formula	symmetry	case	theory	remark	result	expt.
VFeSb	F-43m	-	GGA-PBEsol	-	density 8.102 g/cm³; mean distance to the nearest neighbour 2.478 Å; lattice constant a 5.722 Å; mean distance from the V site to its 4 nearest neighbours 2.478 Å	a = 5.826 Å (polycrystal, 300 K, powder XRD)
Ca2TiTaO6	P4/mmm, tetragonal	at the lattice parameters of Sr2TiTaO6	r²SCAN	-	density of states within about 0.2 eV of the Fermi level 0.219 states/eV per atom	-
ZrVS4	P-6m2, hexagonal	under biaxial strain of -0.5% in the (0001) plane	HSE03	-	calculated band gap 0.00 eV	-
Si5C3	Cm, monoclinic	-	non-SCC DFTB (tight binding)	-	volume 14.3 Å³/atom	-
Mn2SSe	R-3m, rhombohedral	moments aligned ferromagnetically	RPBE	-	density of states within about 0.4 eV of the Fermi level 0.513 states/eV per atom; spin polarisation near the Fermi level -8.35 %; largest spin moment on one atom 4.153 μB	-
MgAl	P-6m2	-	SCAN	-	energy relative to the CuPt type structure 17.11 meV/atom	-
FeCl2	C2/m, monoclinic	under biaxial strain of +3% in the (001) plane	rev-vdW-DF2	not the ground state	longest distance from Cl to its first shell of neighbours 2.493 Å; strain normal to the (001) plane -2.086 %	-
TiTaCo6	P4/mmm, tetragonal	under biaxial strain of +3% in the (100) plane	WC	-	net moment 0.55 μB/atom	-